When Rb4K6Tl5Cl15 [C2/m] is calculated with r²SCAN, the electronic permittivity is 3.24.
We ran rev-vdW-DF2 on rhombohedral La2CBr2 [R-3m] and found that its calculated least direct gap is 0.38 eV.
When monoclinic CsPSe3 [C2/c] is calculated with r2SCAN+rVV10, the volume is 32.8 Å³/atom.
When tetragonal VCdRbSe4 [I-4] is calculated with r2SCAN, of the electrons alone, the birefringence is 0.242 and the refractive index is 2.448.
We ran r²SCAN on TlSbO3 [R-3] and found that its volume is 18.3 Å³/atom. Measurements on TlSbO3 (P6322) find a volume of 17.40 Å³/atom (diffraction).
We ran r²SCAN on NaLiSO4 [I-4] and found that its density is 2.22 g/cm³, its energy above competing phases is 23 meV/atom and its cohesive energy is 4.41 eV/atom. As measured, NaLiSO4 (hexagonal, P31c) has a density of 2.54 g/cm³.
When monoclinic mercury(I) sulfate [P2/c] is calculated with HSE06, the calculated least direct gap is 4.02 eV.
We ran PBEsol on monoclinic ordered LiSn0.5Ge0.5S2 [Cm] and found that its calculated least direct gap is 1.95 eV.